Computed values

The (11-20) surface of CuPt-ordered InGaSb2 (space group R3m) (6.7 Å film) was studied in DFT (PBE), where its IP equals 4.55 eV.
A freestanding sheet of orthorhombic Sb2Se3 (space group Pnma, No. 62) (layer count 1) was studied in HSE06@PBE, where its IP equals 5.48 eV. Experimentally, Sb2Se3 (orthorhombic, Pbnm setting, Pnma) has an ionisation energy of 5.13 eV ((100) face, XPS valence band edge and secondary electron cut-off).
A freestanding sheet of orthorhombic PbSe (space group Cmcm, No. 63) (2-layer slab) was studied in DFT-LDA, where its IP equals 4.75 eV.
Within PBE+D3(BJ), a freestanding sheet of monoclinic PbGeAs2 (space group Cm, No. 8) (2-layer slab) is found to have an IP of 4.69 eV.
Within PBE+D3(BJ), a freestanding sheet of hexagonal InTe (space group P63/mmc, No. 194) (layer count 1) is found to have an IP of 5.46 eV.
Within DFT (PBEsol), a sheet of Si4H is found to have an IP of 4.73 eV.
The (0001) surface of beta-Si3N4 (space group P63/m) (4.4 Å film) was studied in HSE06@PBE, where its IP equals 6.75 eV.
Within DFT (PBE), a layered hexagonal AlN(0001) slab (14.6 Å thick layer) is found to have an IP of 5.20 eV. In the lab, AlN (P63mc) shows an ionisation energy of 9.5 eV (air-exposed epitaxial film, unchanged after sputter and anneal, synchrotron ARUPS).